Computed values

According to DFT (PBEsol), V_O^0 (site 2 of 4) in SnSrO3 (space group C222_1) (40-site supercell, all Δμ = 0 relative to the elemental phases) has an E_form of 3.9 eV.
According to PBEsol+DMFT, V_Ni^0 in ZnNi2Mn (space group Fm-3m) (supercell of 32 atoms) has a largest screened d-shell local moment in the paramagnetic phase of 3.589 μ_B and a largest instantaneous d-shell moment m_inst of 3.718 μ_B.
According to HSE06 hybrid DFT, the (110) surface of Y3Zn2Ga (space group P4/mmm) (7.5 Å film) (remark: doubtful: it includes the strain energy of another functional's geometry) has a surface energy γ of 1.1 J m-2.
At the BEEF-vdW level, the (11-20) NbTaHf surface (space group P3m1) (11.7 Å thick layer) shows a vacuum work function of 4.7 eV.
At the MACE-MPA-0 (machine-learned potential) level, ordered Sn0.4Ge0.2Si0.4 (space group C2/m) shows a G_VRH of 22.50 GPa, an E_VRH of 59.87 GPa, a Poisson's ratio (Voigt–Reuss–Hill average) of 0.330, an empirical-model Hv of 3.398 GPa, a polycrystalline longitudinal elastic wave velocity vl of 4.382 km/s and a transverse sound velocity vt of the polycrystalline aggregate of 2.205 km/s.
At the r2SCAN meta-GGA level, Cl_Te (site 2 of 2) in ordered ZnS0.75Te0.25 (space group R3m) (substitution level 1/6) shows a unit-cell parameter a of 3.936 angstrom, a c of 78.00 angstrom, an avg. dopant–NN distance (4 neighbors) of 2.745 angstrom and a volumetric strain based on volume per atom of 0.587 %.
According to MACE-MPA-0 (machine-learned potential), SnGe2 (space group I4_1/amd) has a formation energy from the elements of 0.1 eV per atom.
According to r2SCAN meta-GGA, the (100) SnIn2Ag8 surface (space group C2/m) (14.3 Å thick layer) has a surface energy γ of 0.9 J m-2.
At the r2SCAN meta-GGA level, Mg_i^0 in Cr5MgS8 (space group I-4m2) (28-site supercell, all Δμ = 0 relative to the elemental phases) shows an E_form of -1.3 eV.
At the SCAN+rVV10 level, the (110) surface of Mg3BN3 (space group P4/mmm) (8.7 Å film) shows an ionisation energy of 4.0 eV.
At the DFT (PBEsol) level, Cl substituting for Te (site 2 of 2) in Pd13Te3 (space group Fd-3m) (1 in 6) shows a DOS near EF (about ±0.4 eV) of 0.640 states/eV per atom.
According to DFT-LDA, V_Sb^0 (7-fold site) in Ba7Sb4O (space group C2/m) (36-site supercell, all Δμ = 0 relative to the elemental phases) (remark: doubtful: it includes the strain energy of another functional's geometry) has an E_form of 4.7 eV.
According to DFT (PBEsol), CuPtZr4 (space group I422) has a bulk elastic modulus of 136 GPa.
At the r2SCAN+D3(BJ) level, a sheet of Ca2PbBr6 (space group C2/m) (2 layers) shows a cleaving energy of 0.2 J m-2.
According to DFT (PBEsol), the (100) ScSr2O3Cl surface (space group P4/nmm) (10.2 Å thick layer) has an ionisation energy of 4.4 eV.
At the r2SCAN+D3(BJ) level, ordered CdSe0.2Te0.8 (space group Cm) shows a calculated widest band gap in the vicinity of the Fermi level of 1.006 eV and a calculated E_LUMO − E_HOMO of 1.006 eV. In the lab, CdSe0.2Te0.8 (alloy, F-43m) shows a band gap of 1.43 eV (photoluminescence).